{"compound": "Nb2P2SeS", "space_group": "Imm2, orthorhombic", "method": "GGA-PBE", "remark": "doubtful: it includes the strain energy of another functional's geometry", "mixing energy relative to NbPSe and NbPS in the Immm structure [meV per atom]": 15.23}
{"compound": "ordered Ga0.2Al0.8P", "space_group": "Cm, monoclinic", "system": "neutral V_P (site 2 of 5), 30-atom cell", "method": "LDA", "remark": "doubtful: the moment doesn't fit the electron count, so bands are partly filled on this k-mesh", "total spin moment per cell [μ_B]": 0.603, "maximum spin magnetic moment on a single atom [μ_B]": 0.073}
{"compound": "germanium dioxide (GeO2)", "space_group": "P6_3/mmc, hexagonal", "method": "LDA", "volume [Å^3/atom]": 20.4, "expt.": "GeO2 (P42/mnm): volume = 9.22 Å³/atom (diffraction)"}
{"compound": "ThCr2Si2-type BaRh2As2", "system": "Pb_As, 1 in 10", "method": "r²SCAN", "DOS within ~0.4 eV of EF [states/eV per atom]": 0.636}